Computed values

With r2SCAN+rVV10, we obtain for orthorhombic Al3 I1 S3 (Pnma, #62) a mean atomic volume of 25 Å³/atom.
With r²SCAN, we obtain for orthorhombic Al6 Au1 Ni5 (Cmmm, #65) a mean atomic volume of 12 Å³/atom.
With r2SCAN+rVV10, we obtain for cubic cesium hexachloroselenate (Fm-3m, #225) a mean atomic volume of 30 Å³/atom. Experiment gives Cs2SeCl6 (Fm-3m) a volume of 30.00 Å³/atom (diffraction).
With r²SCAN, we obtain for tetragonal Ga2 Mg1 Sr5 (I4/mcm, #140) a mean atomic volume of 39 Å³/atom.
Calculations on MnNi15Al4 (P4/mmm) with r²SCAN yield a mean atomic volume of 11 Å³/atom.
With r²SCAN, we obtain for hexagonal Ge1 Sc1 Zr1 (P-62m, #189) a mean atomic volume of 20 Å³/atom.
With r2SCAN+rVV10, we obtain for NaCuZrTe3 (Pnma) a mean atomic volume of 27 Å³/atom.
With r²SCAN, we obtain for LaNiIrSnP (P4/nmm) a mean atomic volume of 18 Å³/atom.
Calculations on orthorhombic Ca1 Cs1 F5 Rb2 (Immm, #71) with r²SCAN yield a mean atomic volume of 21 Å³/atom.
Calculations on hexagonal Ir1 Pd2 Sc3 Sn3 (P-62m, #189) with r²SCAN yield a mean atomic volume of 19 Å³/atom.
With r²SCAN, we obtain for ZrVMn (Amm2) a mean atomic volume of 16 Å³/atom.
Calculations on YSc2Se4 (P2/m) with r²SCAN yield a mean atomic volume of 24 Å³/atom.
Calculations on tetragonal Co3 Ga16 Sc4 (P4/mmm, #123) with r²SCAN yield a mean atomic volume of 16 Å³/atom.
With r²SCAN, we obtain for monoclinic Eu1 Hf1 O7 Si2 (C2, #5) a mean atomic volume of 13 Å³/atom.
Calculations on monoclinic Mg13 Mn1 (C2/m, #12) with r²SCAN yield a mean atomic volume of 22 Å³/atom.
Calculations on PrRu2Ge2 (I4/mmm) with r²SCAN yield a mean atomic volume of 18 Å³/atom.
Calculations on Na2PbUF8 (Pmmm) with r2SCAN+U yield a mean atomic volume of 15 Å³/atom.
With r²SCAN, we obtain for tetragonal ordered Hf0.75Zr0.25Zn (P4/mmm, #123) a mean atomic volume of 18 Å³/atom.
With r2SCAN+rVV10, we obtain for tetragonal Ag1 Au2 In1 Te4 (I-42m, #121) a mean atomic volume of 31 Å³/atom.
With r²SCAN, we obtain for SrAg9Bi2 (R-3m) a mean atomic volume of 21 Å³/atom.
With r2SCAN+rVV10, we obtain for triclinic C26H16N4O4 (P-1, #2) a mean atomic volume of 9 Å³/atom.
Calculations on monoclinic La1 Mg11 Rh1 (C2/m, #12) with r²SCAN yield a mean atomic volume of 23 Å³/atom.
With r²SCAN, we obtain for IrPtCuAl (F-43m) a mean atomic volume of 13 Å³/atom.
With r²SCAN, we obtain for monoclinic C3 Cr4 Ge3 Sc2 (C2/c, #15) a mean atomic volume of 13 Å³/atom.